GGA-PBE gives rock-salt RbCl (Fm-3m) (+1.5% biaxial strain in the (001) plane) a computed E_g^dir of 4.751 eV. In experiments on unstrained RbCl (rocksalt, Fm-3m), the band gap is 8.2 eV (80 K, direct, Γ15(3/2)-Γ1 interband threshold, optical absorption).

GGA-PBE predicts that trigonal Sc3In2AlN6 (P3m1, trigonal) (+1.5% biaxial strain parallel to (0001), zero out-of-plane strain) has a computed E_g^dir of 1.344 eV.

GGA-PBEsol gives trigonal Al3P2As (P3m1, trigonal) a computed E_g^dir of 2.346 eV.

GW (G0W0@PBE) predicts that BeO (F-43m) has a computed E_g^dir of 10.16 eV. Experimentally, BeO (P63mc) has a band gap of 10.6 eV.

r2SCANh gives HfZrS2Se2 (P3m1) (-1.2% biaxial strain in the (0001) plane) a computed E_g^dir of 1.954 eV.

PBE+U gives rhombohedral Li2VNbO6 (R-3, rhombohedral) a computed E_g^dir of 1.664 eV.

LDA predicts that orthorhombic ordered SnS1.5Se0.5 (Ima2, orthorhombic) (biaxial ε_∥ = +2%, (001) plane) has a computed E_g^dir of 0.506 eV.

AM05 gives wurtzite InN (P63mc, hexagonal) (-1.5% axial strain along [0001] at fixed cross-section) (remark: doubtful: the gap is so narrow that the bands may be crossed or inverted) a computed E_g^dir of 0.038 eV. In experiments on unstrained InN (wurtzite, P63mc), the band gap is 0.7 eV (298 K, approximate).

rSCAN gives monoclinic GaAlO3 a computed E_g^dir of 3.990 eV. Experiment gives GaAlO3 (alloy, R-3c) a band gap of 6.45 eV (film, XPS energy-loss onset).

rSCAN predicts that trigonal Sn2GeTe3 (P-3m1, trigonal) has a computed E_g^dir of 0.257 eV.

optB88-vdW predicts that hexagonal Sr3BAsO3 (P63/mmc, hexagonal) (lattice parameters set to Ba3BAsO3 values) has a computed E_g^dir of 1.340 eV.

BLYP gives cubic BaZrO3 (relaxed from P4mm) a computed E_g^dir of 3.435 eV. Experiment gives it a smallest direct gap of 4.86 eV (cubic perovskite, UV-visible transmittance).